C6Cl10 (P21/c): theory against experiment

Volume
- calculated, r²SCAN+rVV10: 19.99 Å³/atom
- lab: 20.72 Å³/atom (193 K, diffraction)